Calculated properties

Within DFT-r2SCAN, BaMgIr (P4/nmm) is found to have a V/N of 25.3 Å³ per atom.
Ag1 Al2 (Fm-3m) was studied in DFT-r2SCAN, where its V/N equals 18.4 Å³ per atom.
Al2 Ir1 Pb1 Pd2 (P4/mmm) was studied in DFT-r2SCAN, where its V/N equals 16.1 Å³ per atom.
Within r2SCAN+rVV10, Cd1 Mg1 Se4 Zn2 (I-42m) is found to have a V/N of 24.7 Å³ per atom.
Within r2SCAN+D4, Ho2 N2 Yb1 (P-3m1) is found to have a V/N of 17.8 Å³ per atom.
In1 Se1 (R-3m) was studied in rev-vdW-DF2, where its V/N equals 32.5 Å³ per atom.
Se1 Y1 (P63/mmc) was studied in DFT-r2SCAN, where its V/N equals 24.1 Å³ per atom. When Se1 Y1 (Fm-3m) is measured, the volume is 23.76 Å³/atom (diffraction).
Within DFT-r2SCAN, Mg2SeS (Pmc21) is found to have a V/N of 24.3 Å³ per atom.
Within r2SCAN+rVV10, Hf1 Ra1 Te3 (Pnma) is found to have a V/N of 35.1 Å³ per atom.
Bi6 Ca4 O13 (Amm2) was studied in DFT-HSE06, where its V/N equals 16.4 Å³ per atom.
Within r2SCAN+rVV10, Cs1 Cu1 Po3 Th1 (P21/m) is found to have a V/N of 39.5 Å³ per atom.
orthorhombic WP2 was studied in r2SCANh, where its V/N equals 14.7 Å³ per atom. In the lab, WP2 (Cmc21) shows a volume of 14.64 Å³/atom (diffraction).